Calculated properties

| compound | symmetry | case | functional | mean atomic volume [Å³/atom] | experiment |
|---|---|---|---|---|---|
| ordered Cd0.5Zn0.5S | Ima2 | - | GGA-PBE | 23.0 | - |
| Cd3SeTe2 | I-4m2 | - | GGA-PBEsol | 32.1 | - |
| WMoIrPt | Pmm2 | -2% uniaxial strain along [001] | GGA-PBE | 15.1 | - |
| HfTa2O6 | I4/mmm | - | GGA-PBEsol | 10.3 | - |
| HfZrS3Se | P3m1 | - | rev-vdW-DF2 | 22.9 | - |
| anatase (TiO2) | - | at 6 GPa | SevenNet-l3i5+D3(BJ) (machine-learned potential) | 11.1 | TiO2 (I41/amd) at ambient pressure: volume 11.36 Å³/atom (diffraction) |
| Ga3PAs2 | Imm2 | -1.5% uniaxial strain along [001] | PET-OMAD-S (machine-learned potential) | 21.7 | - |
| Ga2NSb | P3m1 | - | AM05 | 19.2 | - |
| Ga4N3Sb | P3m1 | at 2 GPa | GFN1-xTB (tight binding) | 15.1 | - |
| ZrSi5C6 | P3m1 | - | GGA-PBE | 11.4 | - |
| Al3BN4 | P-43m | +3.6% biaxial strain in the (001) plane | PET-OMat-S (machine-learned potential) | 9.7 | - |
| cinnabar-type HgSe | P3221 | - | r²SCAN | 27.8 | HgSe (F-43m): volume 28.07 Å³/atom (diffraction) |
| Zn2As3I | C2/c | -0.75% uniaxial strain along [010] | PET-OMat-S (machine-learned potential) | 24.3 | - |
| Mo3CrN4 | P-3m1 | -1.6% uniaxial strain along [1-100] | MACE-MPA-0 (machine-learned potential) | 9.6 | - |
| Na6ZnGa2 | R-3m | - | DFT-LDA | 24.2 | - |
| SnO2 | P63mc | +3% biaxial strain in the (0001) plane | PBE+D3(BJ) | 13.4 | unstrained SnO2 (P42/mnm): volume 11.92 Å³/atom (diffraction) |
| Li2AuF5 | Cmcm | - | PBE+D3(BJ) | 14.7 | - |
| NaCuSe | P4/nmm | -1.2% uniaxial strain along [110] | PET-MAD-S 1.6 (machine-learned potential) | 18.5 | unstrained NaCuSe (P4/nmm): volume 19.11 Å³/atom (diffraction) |
| AlIn5N6 | P31m | - | GFN1-xTB (tight binding) | 16.5 | - |
| GaSnN2 | R-3m | at 7.5 GPa | AM05 | 11.3 | - |
| alpha-Si3N4 | - | -0.75% biaxial strain in the (0001) plane | GFN1-xTB (tight binding) | 11.3 | unstrained Si3N4 (P31c): volume 10.49 Å³/atom (diffraction) |
| In2AlP2Sb | I4mm | - | PET-OMat-S (machine-learned potential) | 23.7 | - |
| Ba3CdSn4O12 | Pmm2 | - | MACE-MPA-0 (machine-learned potential) | 14.2 | - |
| PbSi2Ge3 | C222 | - | MACE-MPA-0 (machine-learned potential) | 24.5 | - |
| Hf2Zr3C5 | R-3m | +0.5% biaxial strain in the (10-10) plane | GGA-PBE | 13.0 | - |
| Sn2Ge3S2Te3 | Cm | - | DFT-LDA | 25.0 | - |
| PbGe4S5 | I4/mmm | - | GGA-PBEsol | 20.8 | - |
| B3 AlSb | - | - | GGA-PBE | 30.3 | volume 28.86 Å³/atom (diffraction) |
| SnCSi2O8 | C2 | -0.75% biaxial strain in the (001) plane | GGA-PBE | 12.6 | - |
| Ba2SnTiO6 | P4/mmm | +4.5% biaxial strain in the (001) plane | GGA-PBE | 14.8 | - |
| Li2PtPdZn4 | R-3m | -3% uniaxial strain along [11-20] | MACE-MPA-0 (machine-learned potential) | 14.3 | - |
| Ge7Si5 | P3m1 | +3% biaxial strain in the (10-10) plane | LAK | 23.6 | - |